First-principles data

formula  symmetry  case  lab value  theory  result
NaMn3S6  P-3m1  (0001) surface  -  r²SCAN  surface energy 0.05 J/m²
Mg8In(2 1 1)  I4/mmm  -  -  r²SCAN  work function 3.73 eV
CaYZn10(0 0 1)  Pmmm  -  -  r²SCAN  work function 3.03 eV
NiV2O6  P-1  -  volume = 10.88 Å³/atom (diffraction)  r²SCAN  volume 10.7 Å³ per atom
KLi2P  P6/mmm  -  -  HSE  calculated least direct gap 0.54 eV; density 1.33 g/cm³; energy above competing phases 65 meV/atom
RhCuB(3 3 1)  Fdd2  -  -  r²SCAN  surface energy 1.85 J/m²
AcRh6Sn4  P-6m2  -  -  the bands' velocities (r2SCAN, with PBEsol's spin-orbit correction)  plasma energy in r2SCAN, with any correction for spin-orbit coupling 3.21 eV
Ca3Ga2N4  C2/c  -  -  Boltzmann equation in the hybrid HSE06  share of the lattice thermal conductivity that is tunnelling between modes at 300 K by the Boltzmann equation in HSE06 11.98 %; ratio of the best direction's lattice thermal conductivity to the worst's at 300 K by the Boltzmann equation in HSE06 1.47; lattice thermal conductivity in HSE06 at 300 K in the worst direction 3.93 W/(m K); mean width of the phonons, as a share of their frequency, at 300 K by the Boltzmann equation in HSE06 2.32 %; mean lattice thermal conductivity at 300 K by the Boltzmann equation in HSE06 4.63 W/(m K)
Sc5Se6  C2/m  -  -  r²SCAN  density 4.82 g/cm³; energy above competing phases 22 meV/atom; cohesive energy 5.13 eV/atom; states at Fermi level 0.38 per eV per atom
Sc4Ir2In5  Pbam  -  -  r²SCAN  magnetic moment 0.00 μB per atom
Ti3AlC  P4/mbm  -  Ti3AlC (Pm-3m): shear modulus = 83.4 GPa (powder), Young's modulus = 208.9 GPa (powder)  r²SCAN  shear modulus 105 GPa; Young's modulus 260 GPa
ZnTiN2  Pna21  -  -  HSE  magnetic moment 0.00 μB per atom
AgReO4  I41/a  -  -  HSE  calculated least direct gap 3.73 eV; calculated band gap with spin-orbit coupling 3.54 eV
In3Sb5O12  I-43m  -  -  r2SCAN, without spin-orbit coupling, over all directions  electron effective mass 1.11 electron masses
AgIn3As2Te2  P-4m2  -  -  Boltzmann equation in the hybrid HSE06  share of the lattice thermal conductivity that is tunnelling between modes at 300 K by the Boltzmann equation in HSE06 2.42 %; mean width of the phonons, as a share of their frequency, at 300 K by the Boltzmann equation in HSE06 2.42 %
Sr3TaAs3O  Pnma  -  -  perturbation theory (r2SCAN)  electronic permittivity, as AMSET was given it 6.7